Ba2Rh2I (P63/mmc) was studied in DFT-r2SCAN, where its formation energy per atom equals -0.8 eV atom⁻¹.
Within DFT-HSE06, La2MoO6 (I-42m) is found to have a calculated smallest direct gap of 5.14 eV. Measurements on it find a band gap of 3.65 eV (powder, absorption edge from reflection spectrum).
Within DFT-r2SCAN, VCrH4 (P4/mmm) is found to have a maximum phonon frequency ω_max at the Gamma point (no NAC) of 1353 cm-1, a min. optical phonon freq. of 235 cm-1 and a frequency ω for in-phase motion of hydrogen and its periodic copies of 1189 cm-1.
Within DFT-r2SCAN, ZrZnInAl (Pmmm) is found to have a mean atomic volume of 18 A^3/atom.
BaNiPH (P4/mmm) was studied in DFT-r2SCAN, where its net magnetization equals 0.0 Bohr magnetons per atom.
Within rev-vdW-DF2, BiIrTe (Pca21) is found to have a D_calc of 12.32 g cm⁻³ and an energy above the convex hull of competing phases of -64 meV/atom. In the lab, BiIrTe (pyrite type, Pa-3) shows a density of 12.79 g/cm³ (298 K, X-ray density).
RbY2CuS4 (Cmcm) was studied in DFT-HSE06, where its calculated smallest direct gap equals 2.08 eV.
AgTl (Pm-3m) was studied in DFT-r2SCAN, where its D_calc equals 11.33 g cm⁻³, its energy above the convex hull of competing phases equals 158 meV/atom, its cohesive energy per atom equals 2.32 eV atom⁻¹ and its electronic density of states at the Fermi level N(EF) equals 0.32 per eV per atom.
Li2LaSbS4 (C2) was studied in DFT-r2SCAN, where its calculated smallest direct gap equals 1.38 eV.
ScTiN2 (R-3m) (wavelength: 555, thickness: 200) was studied in DFT-PBEsol, where its lowest principal plasma energy equals 5.83 eV, its intermediate principal plasma energy normalized to the largest equals 1, its optical reflectivity at a wavelength of 555 nm equals 21 %, its localised surface plasmon Q factor (−ε1/ε2) for 555 nm light equals 0.00, its perceptual lightness L* equals 54 and its colour coordinate a* equals 7.
Within r2SCAN+rVV10, Pb3I2Br4 (P-3m1) is found to have a mean atomic volume of 38 A^3/atom.
BaSbO3 (Fm-3m) was studied in DFT-r2SCAN, where its D_calc equals 6.68 g cm⁻³, its energy above the convex hull of competing phases equals 70 meV/atom and its cohesive energy per atom equals 4.82 eV atom⁻¹.